Simulation summary

At the HISS level, orthorhombic nickel monogermanide shows a theoretical E_gap of 0.00 eV. At the HSE12+SOC level, Al2Ni (Fm-3m, cubic) shows a theoretical E_gap of 0.00 eV. At the M11 level, CaSrTe2 (P4/mmm, tetragonal) shows a theoretical E_gap of 6.70 eV. At the HSEsol level, ScK2CsP2O8 (P-3m1, trigonal) ([11-20] axis strained by +2.4%, remaining dimensions unchanged) shows a theoretical E_gap of 6.03 eV. At the r2SCAN+D3(BJ)+SOC level, CdI2-type hafnium(IV) selenide shows a theoretical E_gap of 0.63 eV. In experiments on HfSe2 (P-3m1), the band gap is 1.13 eV (CdI2 type, indirect, optical absorption). At the PBEsol0+SOC level, HfSrF6 (Fm-3m, cubic) shows a theoretical E_gap of 10.13 eV. At the hybrid DFT (HSE06) level, NbPt2 (Immm) (+1% uniaxial strain along [010]) shows a theoretical E_gap of 0.00 eV. According to rev-vdW-DF2, famatinite-type Cu3AsSe4 has a theoretical E_gap of 0.00 eV. When it is measured, the band gap is 0.88 eV (298 K). At the DD-r2SCANH level, Sr4SeS2Te (Pmmm, orthorhombic) (lattice parameters set to Ba4SeS2Te values) shows a theoretical E_gap of 4.01 eV. At the DD-RSH-CAM level, Al2Ga2P3Sb (C2, monoclinic) (at a pressure of 1.5 GPa) (remark: doubtful: the k-points may have missed a band edge, or a crossing of bands) shows a theoretical E_gap of 1.75 eV. According to HSE06+D3(BJ), TiNbS3Te (P3m1, trigonal) has a theoretical E_gap of 0.00 eV. At the BEEF-vdW level, AlMoV2 (Immm, orthorhombic) shows a theoretical E_gap of 0.00 eV. At the r2SCAN-L level, CdZn3S4 (Amm2) shows a theoretical E_gap of 1.90 eV. In the lab, Cd0.25Zn0.75S (alloy, P63mc) shows a band gap of 3.2 eV (film, optical absorption). At the hybrid DFT (HSE06) level, PbMgP2 (I-42d, tetragonal) shows a theoretical E_gap of 1.10 eV. According to optB88-vdW, Al3MoSc2 (R-3m, rhombohedral) has a theoretical E_gap of 0.00 eV. At the DD-RSH-CAM level, K2RbFrOI2 (I4mm, tetragonal) shows a theoretical E_gap of 4.12 eV. According to hybrid DFT (HSE06), GaInP2 (P3m1, trigonal) (uniaxial [1-100] strain of -0.75%) has a theoretical E_gap of 1.48 eV. In the lab, unstrained GaInP2 (alloy, F-43m) shows a band gap of 1.9 eV (295 K). At the DFT (PBEsol) level, Ga6InP7 (Imm2, orthorhombic) (+1.6% (001) biaxial strain) shows a theoretical E_gap of 1.24 eV. At the hybrid DFT (HSE06) level, Cd2Zn3Te5 (I-4m2) shows a theoretical E_gap of 1.84 eV. Measurements on Cd0.4Zn0.6Te (alloy, zincblende, F-43m) find an optical gap of 1.7 eV (film, direct, thermally evaporated, annealed at 400 C in Ar, UV-VIS-NIR spectroscopy). According to DFT-LDA, Nb4Hf (C2/m, monoclinic) has a theoretical E_gap of 0.00 eV. According to hybrid DFT (HSE06), Ir3Fe (P4/mmm, tetragonal) (+2.25% (001) biaxial strain) has a theoretical E_gap of 0.00 eV. According to DFT (r2SCAN), RuIr2 (P-3m1) has a theoretical E_gap of 0.00 eV. At the hybrid DFT (HSE06) level, Li2KSbS4 (I-42m, tetragonal) shows a theoretical E_gap of 3.30 eV. At the hybrid DFT (HSE06) level, ZrHf2Sc9 (Immm, orthorhombic) ([010] axis strained by -2.25%, remaining dimensions unchanged) shows a theoretical E_gap of 0.00 eV. At the evGW0@r2SCAN level, monoclinic Cu2SiS3 (Cc, monoclinic) shows a theoretical E_gap of 2.11 eV. Experiment gives Cu2SiS3 (Cc) a band gap of 2.56 eV (powder). At the hybrid DFT (HSE06) level, BaMgAu2 (R-3m) shows a theoretical E_gap of 0.00 eV. At the MN12-SX level, PbIrV (F-43m, cubic) shows a theoretical E_gap of 1.30 eV. According to optPBE-vdW, Sn3SiGe (R3m, rhombohedral) has a theoretical E_gap of 0.00 eV. At the DFT (r2SCAN) level, Nb4Ta3 (I4/mmm, tetragonal) (+1.5% (110) biaxial strain) shows a theoretical E_gap of 0.00 eV. At the PBEsol+DMFT level, Co2CaSiP (Fmm2, orthorhombic) shows a theoretical E_gap of 0.00 eV. According to HSE06+D3(BJ), SnTiZrSe6 (P3m1, trigonal) has a theoretical E_gap of 0.46 eV. At the optB86b-vdW level, GaNiY (P-6m2, hexagonal) shows a theoretical E_gap of 0.00 eV.